formula; space group; system; functional; phonon resistivity ρ_ph perpendicular to c at T = 300 K [μΩ-cm]; ρ_c (phonon-limited, 300 K) [μΩ-cm]; electron-phonon coupling constant λ; electronic mean free path at T = 300 K [nm]; lab value
SrAgPt2Sn; I-4m2; with the lattice vectors of SrMgPt2Sn; r²SCAN; 19.24; 21.41; 0.473; 7.405; -
V2CGe; R3m; -; r²SCAN; 23.01; 41.76; 0.414; 5.644; V2CGe (P63/mmc): resistivity 21 μΩ cm (295 K)
Ta2ZrC3; P4/nmm; -; GGA-PBEsol; 26.21; 18.77; 0.774; 4.781; -
PdCu; R-3m; with the lattice vectors of PdAg; r²SCAN; 6.873; 6.208; 0.223; 15.91; unstrained PdCu (Pm-3m): resistivity 5.48 μΩ cm (polycrystal, 295 K, resistometry)